DFT results

Task: estimate the r²SCAN result for tetragonal RhSn2 [I4/mcm] (+2% biaxial strain in the (001) plane, other dimensions held).
Answer: lowest ω_opt(Γ) (< 0 if imaginary) 71.76 1/cm

Q: What does HSE06 give for CaWO4 [I41/a] (+3% uniaxial strain along [001])?
A: The cell parameter a is 5.229 Å, the unit-cell edge length c is 11.74 Å, the density is 5.955 g/cm3, the mean NN distance is 1.895 Å, the min. O–1NN distance is 1.780 Å and the longest O–neighbour distance in the first coordination sphere is 1.780 Å.
As measured, unstrained CaWO4 (I41/a) has a density of 6.06 g/cm³ (phosphor). As measured, unstrained CaWO4 (scheelite, I41/a) has a = 5.24, c = 11.38 Å.

Q: What does rMS-RPBEl give for monoclinic Al8As4P3Sb [Pm]?
A: The enthalpy of formation is -0.5 eV/atom.

Task: estimate the PBEsol result for rhombohedral Ca3O6Se [R-3].
Answer: density 4.054 g/cm3, mean NN distance 1.959 Å, cell parameter a 5.632 Å, unit-cell edge length c 13.20 Å and first-shell ⟨d⟩ at the Ca site 2.539 Å

Task: estimate the LDA result for cubic tungsten(IV) oxide (WO2) [Fm-3m] (at 10 GPa).
Answer: average volume per atom 9 Å^3/atom
Experiment gives WO2 (P21/c) at ambient pressure a volume of 11.09 Å³/atom (diffraction).

Q: What does r²SCAN give for Cs2Na2Mg4AsP3 [I4mm]?
A: The average volume per atom is 28 Å^3/atom.

Task: estimate the PBEsol result for tetragonal Li2MgPbSe4 [I-4] (remark: without LO-TO splitting).
Answer: highest Γ-point phonon frequency 351 1/cm

Task: estimate the TPSSh result for magnesium metasilicate post-perovskite [Cmcm].
Answer: calculated energy band gap 6.2 eV
Experimentally, MgSiO3 (enstatite, Pbca) has a band gap of 8.8 eV (300 K, normal-incidence specular reflectance).

Q: What does r²SCAN give for rhombohedral Ce2Rh [R-3m]?
A: The enthalpy of formation is -0.4 eV/atom.

Task: estimate the MACE-MPA-0 (machine-learned potential) result for stannite Cu2HgS4Sn (-2.4% uniaxial strain along [100], other dimensions held) (remark: without LO-TO splitting).
Answer: highest Γ-point phonon frequency 326 1/cm

Q: What does PBEsol give for monoclinic AcLuNa2Se4 [P2/m]?
A: The average volume per atom is 27 Å^3/atom.

Q: What does optB88-vdW give for trigonal Mo4W5 [P-3m1]?
A: The calculated energy band gap is 0.0 eV.

Q: What does MS1 give for cubic Al2CNSc6 [Fm-3m] (+1.2% uniaxial strain along [111])?
A: The calculated energy band gap is 0.0 eV.

Task: estimate the PET-MAD-S 1.6 (machine-learned potential) result for tetragonal As4Ga2MgSn [I-42m].
Answer: average volume per atom 25 Å^3/atom

Task: estimate the PBEsol result for tetragonal AgCuGa2 [I-4m2].
Answer: enthalpy of formation 0.0 eV/atom

Task: estimate the rev-vdW-DF2 result for SrIn5 [P6/mmm].
Answer: DOS near EF (about ±0.2 eV) 0.472 states/eV per atom

Q: What does HSE06 give for orthorhombic NbO4Tl3 [Imm2]?
A: The calculated energy band gap is 3.3 eV.

Task: estimate the PBEsol result for tetragonal CuNNi [P4/nmm] (at 12 GPa).
Answer: DOS near EF (about ±0.2 eV) 0.447 states/eV per atom

Task: estimate the HSE06 result for ScPtSn [F-43m].
Answer: DOS near EF (about ±0.2 eV) 0.691 states/eV per atom and average vF 4.690 10⁵ m/s

Q: What does PET-MAD-S 1.6+D3(BJ) (machine-learned potential) give for orthorhombic As4GaIn3 [Amm2]?
A: The average volume per atom is 27 Å^3/atom.

Q: What does r²SCAN give for orthorhombic Mg4O5Zn [Immm] (at 2 GPa)?
A: The calculated energy band gap is 4.1 eV.

Q: What does PBEsol give for rhombohedral PtSi2Sr [R-3m]?
A: The second-order elastic constant C13 is 45.40 GPa, the second-order elastic constant C33 is 96.39 GPa, the second-order elastic constant C44 is 44.72 GPa, the polarization-averaged intraband plasma energy is 4.562 eV, the in-plane Drude plasma frequency is 5.060 eV and the Drude plasma frequency for light polarized along c is 3.352 eV.

Q: What does HSE06 give for orthorhombic AlCdInSc [Pmmm] (remark: without LO-TO splitting)?
A: The highest Γ-point phonon frequency is 252 1/cm.

Q: What does optB88-vdW give for orthorhombic Au3Sn [Pmmn] (remark: doubtful: it includes the strain energy of another functional's geometry)?
A: The enthalpy of formation is 0.0 eV/atom.

Q: What does r²SCAN give for tetragonal CdHgTe2 [P-4m2] (2 + 2 superlattice) (remark: doubtful)?
A: The lattice thermal conductivity parallel to c (300 K) is 1.036 W/(m K).

Q: What does PET-OMat-S (machine-learned potential) give for rhombohedral F6InNi [R-3] (+1.5% uniaxial strain along [0001])?
A: The average volume per atom is 14 Å^3/atom.

Q: What does r²SCAN give for rhombohedral potassium hexafluorobromate(V) (KBrF6) [R-3] (on the lattice of KClF6)?
A: The static relative permittivity is 7.

Task: estimate the LDA result for trigonal S2SeZn3 [P3m1] (+3% biaxial strain in the (0001) plane, other dimensions held).
Answer: calculated energy band gap 1.4 eV

Q: What does MACE-MPA-0+D3(BJ) (machine-learned potential) give for rhombohedral LiOTl [R-3m]?
A: The bulk elastic modulus is 34 GPa.

Q: What does optB88-vdW give for rock salt indium monoarsenide [Fm-3m] (-3% uniaxial strain along [110]) (remark: doubtful)?
A: The strain energy Es is 4.380 meV atom⁻¹.

Q: What does PBEsol give for RuAuZn2 [P4/mmm]?
A: The room-temperature resistivity is 6 uOhm cm.

Task: estimate the PBEsol result for cubic tungsten triselenide (WSe3) [Pm-3m].
Answer: frequency of the highest optical mode at Γ in the computed cell 313.5 1/cm